Pb₂OS (P4̄m2) by LDA (remark: without LO-TO splitting) => ω_max(Γ) 248 cm⁻¹
Mg₂PBr (P3m1), -3.6% (0001) biaxial strain, out-of-plane dimension fixed by GGA-PBE (remark: without LO-TO splitting) => ω_max(Γ) 353 cm⁻¹
ordered Mg₀.₈₇₅Zn₀.₁₂₅O (P2/m), +3% (010) biaxial strain, out-of-plane dimension fixed by GGA-PBE (remark: without LO-TO splitting) => ω_max(Γ) 604 cm⁻¹
wurtzite indium arsenide (P6₃mc), +2.4% equibiaxial strain in (112̄0) by GFN1-xTB (tight binding) (remark: without LO-TO splitting) => ω_max(Γ) 223 cm⁻¹ [measured: InAs (P63mc): highest zone-centre phonon 217.2 cm⁻¹ (nanostructure, 78 K, Raman scattering)]
Cd4SeTe3 (P3m1), -1% biaxial strain in the (0001) plane by bond-order (force field) (remark: without LO-TO splitting) => ω_max(Γ) 211 cm⁻¹
Pt3S2Se4 (C2/m), -0.8% biaxial strain in the (001) plane by PBE+D3(BJ) (remark: without LO-TO splitting) => ω_max(Γ) 314 cm⁻¹
Ni₄MnAl₃ (Im3̄m) by SevenNet-0 (machine-learned potential) (remark: without LO-TO splitting) => ω_max(Γ) 303 cm⁻¹
ReMoO6 (P4/mmm) by PET-MAD-S 1.6 (machine-learned potential) (remark: without LO-TO splitting) => ω_max(Γ) 810 cm⁻¹
PbSnSSe (Pmm2), -1.5% equibiaxial strain in (001) by PET-OMat-S (machine-learned potential) (remark: without LO-TO splitting) => ω_max(Γ) 164 cm⁻¹
ReO3-type tungsten(VI) oxide, uniaxial strain ε = -3% along [001] by SevenNet-l3i5 (machine-learned potential) (remark: without LO-TO splitting) => ω_max(Γ) 735 cm⁻¹
Cu₂NiAl (F4̄3m) by PET-OMat-S (machine-learned potential) (remark: without LO-TO splitting) => ω_max(Γ) 303 cm⁻¹
ordered Ti₀.₅Hf₀.₅Si₂ (F222) by MACE-MPA-0 (machine-learned potential) (remark: without LO-TO splitting) => ω_max(Γ) 334 cm⁻¹
B1 yttrium nitride by LDA (remark: without LO-TO splitting) => ω_max(Γ) 198 cm⁻¹
TaSbO₅ (I4mm) by optB88-vdW (remark: without LO-TO splitting) => ω_max(Γ) 960 cm⁻¹
NaFeSn (P63/mmc) by SevenNet-0 (machine-learned potential) (remark: not the ground state; without LO-TO splitting) => ω_max(Γ) 261 cm⁻¹
beta-SnS (Cmcm), +0.8% uniaxial strain along [001] by rev-vdW-DF2 (remark: without LO-TO splitting) => ω_max(Γ) 234 cm⁻¹